DFT results

Hf$_{4}$TeS$_{7}$, freestanding sheet | PBEsol | average electron effective mass 0.32 m₀
rhenium cobalt phosphide (ReCoP) [No. 62], (010) face, 5.6 Å slab | PBEsol | DOS within ~0.2 eV of E$_{F}$ 1.091 states/eV per atom
Zn2SnGeO6 [R3], neutral Zn-on-Ge antisite, 40-atom cell, from the pure elements | PBEsol | ΔE$_{f}$ 4.29 eV
copper nickel rhodium sulfide (CuNiRh$_{4}$S$_{8}$) [No. 216] | LDA | average volume per atom 15.9 Å³/atom
yttrium ruthenium oxide (Y$_{2}$Ru$_{2}$O$_{7}$) [No. 227] | LDA | DOS within ~0.4 eV of E$_{F}$ 0.658 states/eV per atom | spin polarisation near the Fermi level -8.14 % | maximum spin magnetic moment on a single atom 0.127 μB [observed: ordered moment 1.36 μB (cubic pyrochlore, for Ru, neutron powder diffraction)]
Ni$_{6}$InSnBiSb [No. 25] | r²SCAN | calculated band-gap energy 0.00 eV
tungsten molybdenum oxide (WMoO$_{6}$) [No. 99], nitrogen substituting for oxygen (next to 1 W), 8.33% N-doped | PBEsol | a-axis length 5.322 Å | unit-cell parameter c 3.967 Å | mean dopant–nearest-neighbour distance 1.808 Å | change in average atomic volume 0.762 %
hafnium tantalum oxide (HfTa$_{2}$O$_{6}$) [No. 164], (10$\bar{1}$0) face, 9.4 Å slab | PBE | E$_{surf}$ 0.64 J/m^2
WS2 [P63/mmc] | r2SCAN+rVV10 | average volume per atom 18.1 Å³/atom [observed: volume 17.68 Å³/atom (diffraction)]
iron oxide (Fe$_{2}$O$_{3}$) [No. 167], (0001) face, 6.6 Å slab | PBE | net spin moment 0.94 Bohr magnetons per atom
2H-WSe$_{2}$ [No. 194], neutral selenium self-interstitial, 24-atom host supercell, W-rich regime | r2SCAN+rVV10 (remark: doubtful: it includes the strain energy of another functional's geometry) | ΔE$_{f}$ 5.30 eV
calcium magnesium silicide (CaMgSi) [No. 62], (001) face, 4.1 Å slab | PBE (remark: doubtful: it includes the strain energy of another functional's geometry) | E$_{surf}$ 0.78 J/m^2
Si$_{2}$GeN$_{4}$(010) surface [No. 11], 7.5 Å slab | PBE+D3 | EA 4.94 eV
hafnium zirconium titanium oxide (HfZr$_{2}$TiO$_{8}$) [No. 6], neutral zirconium-site vacancy (site 2 of 2), vs. pure elements, 24 atoms/cell | LDA (remark: doubtful: it includes the strain energy of another functional's geometry) | ΔE$_{f}$ 17.41 eV
InGa$_{5}$PAs$_{5}$ [No. 156], neutral gallium-site vacancy (site 5 of 5), vs. pure elements, 36 atoms/cell | PET-OMat-S (machine-learned potential) | ΔE$_{f}$ 1.79 eV
1T-VTe$_{2}$ [No. 164] | HSE06 | maximum spin magnetic moment on a single atom 1.813 μB